Simulation summary

* L12 ScGa$_3$: GGA-PBEsol cell volume per atom 16.6 Å3/atom [lab value: volume = 17.17 Å³/atom (diffraction)]
* InAl$_2$N$_3$ [I$\bar{4}$m2], -1.5% biaxial strain in the (001) plane: optB88-vdW cell volume per atom 12.0 Å3/atom
* D022 TiAl3 [I4/mmm]: SevenNet-l3i5 (machine-learned potential) cell volume per atom 15.9 Å3/atom
* Rb4I3Br [Pm-3m]: optB88-vdW cell volume per atom 47.5 Å3/atom
* magnesite (MgCO$_3$), +0.8% biaxial strain in the (10-10) plane: PET-MAD-S 1.6 (machine-learned potential) cell volume per atom 9.4 Å3/atom [lab value: unstrained MgCO3 (R-3c): volume = 9.31 Å³/atom (297 K, diffraction)]
* AlB2-type TiB2 [P6/mmm], at 7.5 GPa: MS2 cell volume per atom 8.3 Å3/atom [lab value: TiB2 (P6/mmm) at ambient pressure: volume = 8.55 Å³/atom (diffraction)]
* 2H-SnS2 [P-3m1], +1% biaxial strain in the (0001) plane: PBE+D3 cell volume per atom 23.6 Å3/atom
* YZrB$_4$ [Pmmm]: GGA-PBE cell volume per atom 11.1 Å3/atom
* Ru3Ir [P-6m2]: GGA-PBEsol cell volume per atom 13.5 Å3/atom
* B2 HfRu [Pm$\bar{3}$m]: PET-OMAD-S (machine-learned potential) cell volume per atom 16.5 Å3/atom [lab value: volume = 16.77 Å³/atom (diffraction)]
* CaMg$_2$Sb$_2$ [P$\bar{3}$m1]: PBEsol+D3(BJ) cell volume per atom 26.4 Å3/atom [lab value: volume = 28.51 Å³/atom (diffraction)]
* BaCu2As2 [I4/mmm]: GGA-PBEsol cell volume per atom 19.8 Å3/atom